Simulation summary

In2GaAlO6 in R3 (at 6 GPa) was studied in DFT (PBEsol), where its mean atomic volume equals 10.6 Å3/atom.

PdAs$_{2}$ in No. 139 (+1.2% biaxial strain in the (001) plane) was studied in PBE+D3(BJ), where its mean atomic volume equals 17.2 Å3/atom. In the lab, unstrained PdAs2 (Pa-3) shows a volume of 17.81 Å³/atom (diffraction).

Nb$_{2}$TaCN$_{2}$ in No. 12 (at 4 GPa) was studied in DFT (PBEsol), where its mean atomic volume equals 10.7 Å3/atom.

Within DFT (r2SCAN), V$_{2}$O$_{5}$ in No. 139 (at 5 GPa) is found to have a mean atomic volume of 14.7 Å3/atom. As measured, V2O5 (Pmmn) at ambient pressure has a volume of 12.91 Å³/atom (diffraction).

Nb$_{4}$Hf$_{3}$C$_{3}$N$_{4}$ in No. 8 (-0.5% uniaxial strain along [010]) was studied in DFT (r2SCAN), where its mean atomic volume equals 11.4 Å3/atom.

Within SevenNet-l3i5+D3(BJ) (machine-learned potential), GaIn$_{2}$N$_{3}$ in No. 9 is found to have a mean atomic volume of 14.3 Å3/atom.

AlN in Fm-3m was studied in DFT (r2SCAN), where its mean atomic volume equals 8.2 Å3/atom. Measurements on AlN (P63mc) find a volume of 10.43 Å³/atom (diffraction).

Ba2CuTlO5 in P4/mmm (+1% biaxial strain in the (001) plane) was studied in DFT (PBE), where its mean atomic volume equals 16.2 Å3/atom. Experiment gives unstrained Ba2CuTlO5 (P4/mmm) a volume of 15.71 Å³/atom (diffraction).

Within optB88-vdW, WSSe in No. 164 (+2.4% uniaxial strain along [1-100]) is found to have a mean atomic volume of 20.3 Å3/atom.

Within DFT (PBE), C49-TiSi$_{2}$ (+0.5% biaxial strain in the (010) plane) is found to have a mean atomic volume of 14.4 Å3/atom. Experimentally, unstrained TiSi2 (Fddd) has a volume of 14.14 Å³/atom (diffraction).

Within DFT (PBEsol), HfTiO4 in Pnc2 is found to have a mean atomic volume of 11.1 Å3/atom.

Within PET-OMAD-S (machine-learned potential), Al$_{2}$Ba$_{3}$Si$_{2}$ in No. 71 is found to have a mean atomic volume of 30.2 Å3/atom. As measured, it has a volume of 29.86 Å³/atom (diffraction).